DFT results

CdSiN2 in Pna21; r²SCAN; volume per atom: 11.9 Å³ per atom
Sc4N2Se3 in #12; PET-OMAD-S (machine-learned potential); volume per atom: 18.5 Å³ per atom
Sc4GeO8 in #12; r²SCAN+D3(BJ)-ATM; volume per atom: 11.8 Å³ per atom
V2ZrCaO8 in #119; r²SCAN; volume per atom: 12.6 Å³ per atom
FeTi4 in #87; r²SCAN+rVV10; volume per atom: 15.2 Å³ per atom
LaY3Te4O4 in C2; GGA-PBEsol; volume per atom: 20.9 Å³ per atom
Cd3SbBr3 in Pm-3m; LDA; volume per atom: 26.5 Å³ per atom
TaGe2 in P6222; GGA-PBEsol; volume per atom: 15.9 Å³ per atom; vs expt.: volume = 15.79 Å³/atom (diffraction)